rock-salt InP in Fm-3m by GFN1-xTB (tight binding) -> V/N 20.1 Å3/atom [measured: InP (F-43m): volume 25.27 Å³/atom (diffraction)]